Calculated properties

hexagonal NbAu$_2$ (P6/mmm, hexagonal), ε$_{biax}$ = +1% in the (0001) plane; DFT (r2SCAN); volume: 17.5 Å³/atom [observed: unstrained NbAu2 (P6/mmm): volume = 16.89 Å³/atom (diffraction)]
FeCo (R-3m); DFT (r2SCAN) (remark: doubtful: it relaxed to a cell whose proportions differ from the given one's by over 8%); calculated band gap: 0.00 eV [observed: FeCo (phase not stated): band gap = 0 eV (metallic, no gap)]
hexagonal Ta$_3$Ir$_3$Ge$_2$Si (P-62m, hexagonal); DFT (r2SCAN); density: 15.63 g/cm³; mean distance to the nearest neighbour: 2.531 Å; lattice constant a: 6.460 Å; lattice constant c: 3.800 Å; mean distance from the Ta site to its 11 nearest neighbours: 2.848 Å
monoclinic FeCSi (C2/m, monoclinic), ferromagnetic; DFT (r2SCAN); density of states within about 0.4 eV of the Fermi level: 0.329 states/eV per atom; spin polarisation near the Fermi level: 14.45 %; largest spin moment on one atom: 0.837 μB
cubic TaNi$_7$ (Fm-3m, cubic); MACE-MPA-0 (machine-learned potential); bulk modulus: 213 GPa
orthorhombic Sr$_2$Cu$_2$O$_5$ (Pbam, orthorhombic), uniaxially strained by +2.4% along [100], zero transverse strain; DFT (r2SCAN); mean distance to the nearest neighbour: 2.027 Å; shortest distance from Cu to its first shell of neighbours: 1.848 Å; longest distance from Cu to its first shell of neighbours: 2.120 Å
HfRu3C (Pm-3m), -0.8% biaxial strain in the (110) plane; LAK; density of states within about 0.2 eV of the Fermi level: 0.256 states/eV per atom
C18H10I2O2S2 (P21/c); HSE06+D3(BJ); calculated smallest direct gap: 1.939 eV
rhombohedral As$_4$Te$_3$ (R-3m, rhombohedral); hybrid DFT (HSE06); density of states within about 0.2 eV of the Fermi level: 0.058 states/eV per atom
triclinic C$_8$H$_{12}$O$_4$ (P-1, triclinic), at 6 GPa; r2SCAN+D3(BJ); longest distance from O to its first shell of neighbours: 1.216 Å; change in volume: -16.82 %
orthorhombic C$_2$H$_{10}$N$_2$O$_5$ (P2$_1$2$_1$2, orthorhombic), ε$_{biax}$ = +1.6% in the (100) plane; r2SCAN+D3(BJ) (remark: doubtful); hole mass (harmonic mean over directions): 4.624 m_e
tetragonal K$_5$PdAgO$_2$ (P4/mmm, tetragonal), ε_[001] = +1%, uniaxial; GAM; calculated band gap: 0.21 eV